First-principles data

| formula | space group | system | theory | remark | top zone-centre optical mode [cm-1] | measured |
|---|---|---|---|---|---|---|
| Ti2Pt3 | C2/m, monoclinic | - | r2SCAN | without LO-TO splitting | 284 | - |
| ordered Ge0.25Si0.75 | I-42d, tetragonal | +3% uniaxial strain along [100], other dimensions held | r2SCAN | without LO-TO splitting | 483 | Ge0.25Si0.75 (diamond-type random alloy, Fd-3m): highest zone-centre phonon 502 cm⁻¹ (film, 300 K, Raman scattering) |
| ordered InP0.8Sb0.2 | Imm2, orthorhombic | -3.6% biaxial strain in the (100) plane, other dimensions held | GFN1-xTB (tight binding) | without LO-TO splitting | 394 | - |
| Hf3Ru2Pd | P4/mmm, tetragonal | - | r2SCAN | without LO-TO splitting | 195 | - |
| LaAuAs | P63/mmc, hexagonal | - | r2SCAN | without LO-TO splitting | 190 | - |
| RbAuF6 | R-3m | - | LDA | without LO-TO splitting | 632 | - |
| Ag2Cu5 | I4/mmm | - | PBEsol | without LO-TO splitting | 247 | - |
| VGe2 | I4/mmm | +1.8% shear strain between [001] and [110] | PBEsol | without LO-TO splitting | 247 | - |